Q: What does SevenNet-0 (machine-learned potential) give for ScPt₈ (I4/mmm)?
A: The Hill-averaged shear modulus GH is 38.86 GPa, the aggregate Young's modulus Y (VRH) is 109.7 GPa, the elastic stiffness coefficient c11 is 264.1 GPa, the elastic stiffness coefficient c12 is 169.1 GPa, the elastic stiffness coefficient c13 is 186.9 GPa and the elastic stiffness coefficient c33 is 245.7 GPa.

Task: estimate the DFT-HSE06 result for BAl3N3Sb (P3m1) (remark: doubtful: it includes the strain energy of another functional's geometry).
Answer: formation enthalpy -0.61 eV per atom

Task: estimate the DFT-PBEsol result for VSe₂ (Pnma).
Answer: density of states N(E) averaged over approximately EF ± 0.4 eV 0.551 states/eV per atom, near-EF spin polarization 44.96 % and max. atomic spin moment ms 1.055 μ_B

Q: What does HSEsol+SOC give for AgSn₃ (P4/mmm)?
A: The V/N is 23.6 Å^3/atom.

Task: estimate the DFT-PBEsol result for Pd₃PtTe₄ (C2/m).
Answer: density of states N(E) averaged over approximately EF ± 0.4 eV 0.517 states/eV per atom, Hill-averaged shear modulus GH 22.66 GPa, aggregate Young's modulus Y (VRH) 63.97 GPa, highest phonon frequency at q = 0 for the cell used in the calculation 179.9 cm-1, formation energy referenced to the P63/mmc phases of PdTe and PtTe -4.718 meV per atom and Voigt-Reuss-Hill Poisson ratio ν_VRH 0.412

Q: What does DFT (LDA) give for NiGeO₃ (R3c) (cell parameters taken from NiSnO₃)?
A: The density of states N(E) averaged over approximately EF ± 0.2 eV is 0.178 states/eV per atom, the near-EF spin polarization is 75.96 % and the max. atomic spin moment ms is 1.510 μ_B.

Task: estimate the DFT-HSE06 result for NbZn₂Mg (P4/mmm) (remark: doubtful: it includes the strain energy of another functional's geometry).
Answer: formation enthalpy -0.05 eV per atom

Task: estimate the DFT-HSE06 result for L12 FePt3 (Pm-3m) (-0.8% biaxial strain in the (001) plane) (remark: not the ground state).
Answer: V/N 14.6 Å^3/atom
In experiments on unstrained FePt3 (Pm-3m), the volume is 14.42 Å³/atom (diffraction).

Task: estimate the r2SCAN+rVV10 result for PtNiCuAl₃ (P3m1) ([1-100] axis strained uniaxially by +2.4%).
Answer: density of states N(E) averaged over approximately EF ± 0.2 eV 0.240 states/eV per atom and uniaxial stress (+ tensile, − compressive) 3.309 GPa

Task: estimate the DFT-r2SCAN result for ordered AlP₀.₅As₀.₅ (R-3m).
Answer: V/N 17.1 Å^3/atom

Q: What does PET-MAD-S 1.6 (machine-learned potential) give for LiHfRhPb (F-43m)?
A: The V/N is 17.2 Å^3/atom.

Q: What does r2SCAN+D3(BJ) give for Zr₃S₂Se₄ (R3) ([0001] axis strained uniaxially by +1%)?
A: The lattice parameter along the a axis is 6.485 Å, the c is 18.43 Å, the density is 4.849 g/cm3, the average distance from each atom to its closest neighbor is 2.617 Å, the shortest center-to-vertex distance in the Se coordination polyhedron is 2.688 Å and the longest Se bond length in the first coordination shell is 2.696 Å.